Calculated properties

DFT-PBEsol run on Ti3VO8 (space group C2/m), -0.75% biaxial strain in the (100) plane finished: magnetic moment per atom = 0.08 μB per atom
DFT (r2SCAN) run on cubic MgNi3Mn4O12 (space group Im-3, no. 204) finished: magnetic moment per atom = 0.30 μB per atom
DFT-PBE run on tetragonal Zr9Co2As4 (space group P4/mbm, no. 127) finished: magnetic moment per atom = 0.00 μB per atom
WC run on V6CoCu (space group P-6m2) finished: magnetic moment per atom = 0.12 μB per atom
hybrid DFT (HSE06) run on TiVS4, sheet (remark: doubtful) finished: magnetic moment per atom = 0.19 μB per atom
SCAN run on pyrophanite (manganese titanate), +1% uniaxial strain along [0001] finished: magnetic moment per atom = 0.00 μB per atom
DFT-PBEsol run on monoclinic NaScMn4As4 (space group C2/m, no. 12), +1% biaxial strain in the (010) plane finished: magnetic moment per atom = 0.72 μB per atom
DFT (r2SCAN) run on AgNiHf2F11 (space group C2/m) finished: magnetic moment per atom = 0.13 μB per atom
DFT (r2SCAN) run on antiperovskite Fe3AlC, -0.75% biaxial strain in the (110) plane finished: magnetic moment per atom = 0.90 μB per atom
rVV10 run on siderite (FeCO3) (space group R-3c), spins ferromagnetic finished: magnetic moment per atom = 0.80 μB per atom
PBE+U run on Cu3CrF7 (space group C2/c) finished: magnetic moment per atom = 0.00 μB per atom
rVV10 run on tetragonal CsLiCoF4 (space group P4/mmm, no. 123) (remark: not the ground state) finished: magnetic moment per atom = 0.43 μB per atom
LDA+U run on cubic double perovskite strontium nickel molybdate finished: magnetic moment per atom = 0.20 μB per atom
PBEsol+U run on orthorhombic MnGeO4 (space group Cmmm, no. 65) finished: magnetic moment per atom = 0.00 μB per atom
DFT-PBE run on tetragonal MnCd3 (space group P4/mmm, no. 123) finished: magnetic moment per atom = 0.00 μB per atom
DFT-PBEsol run on tetragonal VFe5Co4 (space group P4/mmm, no. 123) (remark: doubtful) finished: magnetic moment per atom = 1.78 μB per atom
HSEsol run on RbYCr2O6 (space group P4/mmm), -3.6% uniaxial strain along [100] finished: magnetic moment per atom = 0.40 μB per atom
DFT-PBEsol run on double perovskite Ba2ZnReO6 finished: magnetic moment per atom = 0.09 μB per atom; vs experiment: saturation moment per atom 0.024 μB (powder, 2 K, SQUID magnetometry)
DFT (LDA) run on monoclinic CrNiAs2Se6 (space group C2, no. 5) finished: magnetic moment per atom = 0.20 μB per atom
r2SCAN+rVV10 run on orthorhombic CrTiCN (space group Pmmm, no. 47), +2.4% biaxial strain in the (001) plane finished: magnetic moment per atom = 0.00 μB per atom
DFT-PBE run on cubic Mg3MnFe2 (space group Fd-3m, no. 227) finished: magnetic moment per atom = 0.10 μB per atom
DFT-PBEsol run on BaCuO2 (space group Pmma) finished: magnetic moment per atom = 0.08 μB per atom
DFT-PBEsol run on tetragonal VMnAs (space group P4/nmm, no. 129), +2.25% biaxial strain in the (100) plane (remark: doubtful: the cells may differ in a second way, such as a distortion that only some of them made, so their differences needn't come from the stated change) finished: magnetic moment per atom = 0.70 μB per atom
DFT-PBEsol run on cubic PrCrS3 (space group Pm-3m, no. 221) finished: magnetic moment per atom = 0.00 μB per atom
DFT-PBE run on Mn3Ru2Ge3 (space group Cmcm) finished: magnetic moment per atom = 0.00 μB per atom
DFT-PBEsol run on tetragonal MnCr2O4 (manganese chromite) (space group I4_1md, no. 109) finished: magnetic moment per atom = 0.00 μB per atom; vs experiment: MnCr2O4 (Fd-3m): saturation moment per atom 0.176 μB
DFT (LDA) run on orthorhombic NiAlF5 (space group Immm, no. 71) finished: magnetic moment per atom = 0.29 μB per atom
r2SCAN+rVV10 run on tetragonal NiIn2O4 (space group I4/mmm, no. 139) finished: magnetic moment per atom = 0.24 μB per atom
rSCAN run on cubic Cs2CuF6 (space group Fm-3m, no. 225) finished: magnetic moment per atom = 0.11 μB per atom
DFT-PBE run on orthorhombic TiVO4 (space group Pmn2_1, no. 31) finished: magnetic moment per atom = 0.17 μB per atom
rev-vdW-DF2 run on YFe5 (space group P6/mmm) finished: magnetic moment per atom = 1.46 μB per atom
DFT-PBEsol run on cubic PbSrRu2O6 (space group Fm-3m, no. 225) finished: magnetic moment per atom = 0.34 μB per atom